- Si3C (space group Imm2), -3% biaxial strain in the (001) plane: DFT-PBEsol lowest zone-center optical phonon frequency (negative if imaginary) 60.85 cm^-1
- SnPb2SSe2 (space group P-3m1): PET-OMAD-S (machine-learned potential) cell volume per atom 26.8 Å³/atom
- Ga3B2P3Sb2 (space group R3m), +0.5% (0001) biaxial strain: PET-OMAD-S (machine-learned potential) lowest zone-center optical phonon frequency (negative if imaginary) 35.43 cm^-1
- Sr4N2HBr (space group R-3m): DFT-PBEsol lowest zone-center optical phonon frequency (negative if imaginary) 42.89 cm^-1, one-third of the trace of the high-frequency dielectric tensor 5.435, long-wavelength index of refraction (isotropic average) 2.331, birefringence Δn (n_e − n_o) -0.045
- AgAuAl2O4 (space group P-6m2): SCAN harmonic average of the effective mass of holes over crystal directions 0.400 m₀
- HgCu4 (space group I4/m): PET-OMAD-S (machine-learned potential) cell volume per atom 13.0 Å³/atom
- GaAlBSb3 (space group Imm2): LAK cell volume per atom 26.5 Å³/atom
- V4NiZn (space group P4/mmm): DFT-PBEsol (remark: doubtful: the cell is unstable against strain in DFT) second-order elastic constant C11 285.8 GPa, second-order elastic constant C12 149.2 GPa, second-order elastic constant C13 127.2 GPa, second-order elastic constant C33 322.2 GPa, second-order elastic constant C44 87.09 GPa
- Zn6S5Se (space group P3m1): mBJ computed direct band gap 3.086 eV
- NaLaYAg (space group P4mm): DFT-PBEsol (remark: without LO-TO splitting) highest Γ-point phonon frequency 169 cm^-1
- PtRhCu10 (space group C2/m): r2SCAN+D3(BJ)-ATM cell volume per atom 11.9 Å³/atom
- MgB2GeO6 (space group R-3), ε_biax = +4.5% in the (11-20) plane, all other strains zero: DFT (LDA) E_strained − E_unstrained 37.74 meV/atom, avg. in-plane stress (+ = tension) 13.99 GPa
- Hf4Ga3Si5 (space group Cm): DFT-PBEsol formation energy per atom -0.59 eV/atom
- VTi2W3 (space group P4/mmm): DFT-PBEsol cell volume per atom 15.1 Å³/atom
- PtNiGe2Si2 (space group R-3m), +2.4% uniaxial deformation along [0001]: hybrid DFT (HSE06) lowest zone-center optical phonon frequency (negative if imaginary) 54.15 cm^-1
- VPdGeSi (space group Pmn21): DFT-PBEsol computed E_gap 0.00 eV
- Lu2AlGaN4 (space group C2/m): hybrid DFT (HSE06) computed E_gap 2.20 eV
- BaAg2GaS4 (space group I-42m): DFT-PBEsol (remark: without LO-TO splitting) highest Γ-point phonon frequency 339 cm^-1
- TaRuPt4 (space group F-43m), on the lattice of TaRuNi4: DFT (LDA) average DOS within approximately ±0.2 eV of the Fermi level 0.763 states/eV per atom
- In3GaAl2P6 (space group P3m1): PET-MAD-S 1.6+D3(BJ) (machine-learned potential) (remark: without LO-TO splitting) highest Γ-point phonon frequency 462 cm^-1
- ScInN2 (space group Pmma): hybrid DFT (HSE06) computed direct band gap 2.176 eV
- InAsSnS (space group R3m), cell parameters taken from InSbSnS: DFT (r2SCAN) average nearest-neighbour interatomic distance 2.686 Å, average As-site bond length (4 nearest neighbors) 2.825 Å
- GaTeCl (space group P21/m): HSE06+D3 computed E_gap 1.88 eV
- CuAgZnSnS4 (space group I-4): r2SCAN+SOC cell volume per atom 21.3 Å³/atom
- In2AlP2As (space group P3m1), -4.5% biaxial strain in the (0001) plane: DFT (r2SCAN) computed E_gap 1.36 eV
- LaPd5P (space group P4/mmm): DFT (LDA) cell volume per atom 16.3 Å³/atom
- Na3InI2Cl4 (space group P-1): PET-OMAD-S+D3(BJ) (machine-learned potential) (remark: without LO-TO splitting) highest Γ-point phonon frequency 255 cm^-1
- MgZnPbSnS4 (space group P2/m), -1.2% uniaxial deformation along [010]: DFT (r2SCAN) distance from lead to the furthest atom in its first coordination sphere 2.947 Å, average lateral strain 0.408 %
- CsIn5Bi2 (space group P3m1), cell parameters taken from CsNa5Bi2: DFT-PBEsol average DOS within approximately ±0.2 eV of the Fermi level 0.605 states/eV per atom
- Ca3Pd2Au (space group P4/mmm): rMS-RPBEl average DOS within approximately ±0.2 eV of the Fermi level 0.401 states/eV per atom
- gamma-tellurium(IV) oxide (space group P212121), -3.6% uniaxial deformation along [100]: DFT (r2SCAN) (remark: doubtful: two programs disagree under PBEsol) a-axis lattice constant 4.274 Å, cell parameter along the c axis 8.835 Å, distance from tellurium to the furthest atom in its first coordination sphere 2.199 Å; vs measured: TeO2 (P212121): a = 4.351, b = 4.898, c = 8.576 Å (diffraction, on the paper's own axes)
- Rb2CsTeH (space group P4/mmm): DFT-PBEsol bulk modulus B_0 14 GPa